OSe<sub>3</sub>Sr<sub>4</sub> (P4/mmm) / PBEsol / hole effective mass m<sub>h</sub>* harmonically averaged over directions: 0.458 m_0 / G<sub>Hill</sub>: 31.17 GPa / Young's modulus (Voigt–Reuss–Hill average): 76.82 GPa / c<sub>11</sub>: 85.66 GPa / c<sub>12</sub>: 36.98 GPa
F<sub>6</sub>PRh (R-3) / HISS / magnetization M: 0.25 μ_B/atom
CGe (Pmm2) / PET-OMat-S (machine-learned potential) / cell volume per atom: 12.4 Å³/atom
Cl<sub>3</sub>H<sub>4</sub>NSn (R3), at 3 GPa / r2SCAN+D3(BJ) / minimum optical phonon frequency ω<sub>min</sub> at the Γ point (imaginary modes negative): 45.07 cm⁻¹
Ag<sub>5</sub>Nb (P4/mmm) / HISS / calculated energy gap: 0.00 eV
B<sub>2</sub>Cl<sub>2</sub>O<sub>3</sub>Sn (P31m) / SCAN+rVV10 / ΔH<sub>f</sub>: -1.76 eV/atom
CaTlSbBr2Cl4 (C2), -3% uniaxial strain along [001] / DD-r2SCANH / calculated direct band gap: 4.894 eV
AlCOSc (P6<sub>3</sub>mc), +0.8% uniaxial strain along [1-100] / mTASK / calculated direct band gap: 3.375 eV
BaYCuS3 (Cmcm), +3.38% shear strain between [001] and [010] / HSE06 / calculated energy gap: 2.15 eV
ZrIr2Li (P4/mmm), on the lattice of ZrIr2Zn / r2SCAN (remark: doubtful) / ⟨v<sub>F</sub>⟩: 4.600 10⁵ m/s
NiN (F-43m) / SCAN / cell volume per atom: 9.8 Å³/atom
B<sub>6</sub>Sc<sub>2</sub>Ti (P6/mmm) / PBEsol+DMFT / highest long-lived on-site d-electron moment in the paramagnetic (PM) phase: 0.064 Bohr magnetons / maximum equal-time d-shell moment: 1.535 Bohr magnetons / quasiparticle mass renormalization: 1.038
InAlPAs (R3m) / SCAN+rVV10 / cell volume per atom: 24.0 Å³/atom
AsBiK<sub>2</sub>Li<sub>4</sub> (Pmm2) / LDA (remark: doubtful: the gap is so narrow that the bands may be inverted) / average electron effective mass: 0.12 m_0
ordered Cd<sub>0.5</sub>Hg<sub>0.5</sub>Te (I-42d) / PBEsol / G<sub>Hill</sub>: 13.92 GPa / Young's modulus (Voigt–Reuss–Hill average): 37.57 GPa / c<sub>11</sub>: 52.53 GPa / c<sub>12</sub>: 36.11 GPa / c<sub>13</sub>: 36.22 GPa / c<sub>33</sub>: 52.41 GPa
AgPd (Pmmn) / r2SCAN (remark: without LO-TO splitting) / highest Γ-point phonon frequency: 193 cm⁻¹
S<sub>3</sub>Se<sub>3</sub>Sn<sub>2</sub>Ti (P3m1) / PBEsol+DMFT / highest long-lived on-site d-electron moment in the paramagnetic (PM) phase: 0.030 Bohr magnetons / maximum equal-time d-shell moment: 1.431 Bohr magnetons
Ti2CoAl8 (P4/mmm), on the lattice of Zr2CoAl8 / OFR2 / electronic DOS in a window of about ±0.4 eV centered on the Fermi energy: 0.487 states/eV per atom
S<sub>5</sub>SeSn<sub>3</sub> (R3) / HSE06+D3(BJ) / calculated direct band gap: 2.230 eV / hole effective mass m<sub>h</sub>* harmonically averaged over directions: 0.736 m_0
I<sub>6</sub>Li<sub>2</sub>Ti (R-3) / PET-OMAD-S+D3(BJ) (machine-learned potential) / bulk modulus B: 23 GPa
Cl<sub>6</sub>In<sub>2</sub>LaNa (R3) / r2SCAN / cell volume per atom: 31.8 Å³/atom
wurtzite cadmium selenide (P6<sub>3</sub>mc), -1% biaxial strain in the (11-20) plane / vdW-DF2 / total energy per atom referenced to zero strain: 1.275 meV atom⁻¹ / average in-plane stress (tensile positive): -0.539 GPa
ordered Cd<sub>0.6</sub>Hg<sub>0.4</sub>S (R3m), -1% uniaxial strain along [0001] / PBEsol / minimum optical phonon frequency ω<sub>min</sub> at the Γ point (imaginary modes negative): 21.32 cm⁻¹
Ca<sub>6</sub>S<sub>5</sub>Se (C2/m), -2% uniaxial strain along [100] / PBEsol / calculated energy gap: 1.97 eV
Mg2Sc2Zn (I4/mmm) / r2SCAN / electronic DOS in a window of about ±0.4 eV centered on the Fermi energy: 0.772 states/eV per atom / highest Γ-point phonon frequency of the simulation cell: 251.5 cm⁻¹
chalcopyrite silver indium telluride, +0.75% uniaxial strain along [110] / PET-MAD-S 1.6 (machine-learned potential) (remark: without LO-TO splitting) / highest Γ-point phonon frequency: 161 cm⁻¹ [measured: unstrained AgInTe2 (I-42d): highest zone-centre phonon = 168 cm⁻¹ (far-infrared reflectivity)]
HfS<sub>2</sub>Se<sub>2</sub>Ti (C2/m) / optB88-vdW / ΔH<sub>f</sub>: -1.53 eV/atom
ILi<sub>6</sub>NO<sub>5</sub> (F-43m) / HSE06 (remark: doubtful) / hole effective mass m<sub>h</sub>* harmonically averaged over directions: 2.777 m_0
BPSi<sub>2</sub> (I-42d), at 8 GPa / PET-MAD-S 1.6 (machine-learned potential) / minimum optical phonon frequency ω<sub>min</sub> at the Γ point (imaginary modes negative): 210.9 cm⁻¹
InSbSe<sub>3</sub> (Cmc2<sub>1</sub>), +3% uniaxial strain along [100] / GW (G0W0 from HSE06) / calculated energy gap: 0.61 eV [measured: unstrained InSbSe3 (α, orthorhombic): band gap = 1.1 eV]
Ag<sub>3</sub>Ca<sub>2</sub> (Immm) / PET-OMat-S (machine-learned potential) (remark: without LO-TO splitting) / highest Γ-point phonon frequency: 181 cm⁻¹
ScNbO4 (C2/m), +0.8% biaxial strain in the (001) plane / MACE-MPA-0 (machine-learned potential) (remark: without LO-TO splitting) / highest Γ-point phonon frequency: 837 cm⁻¹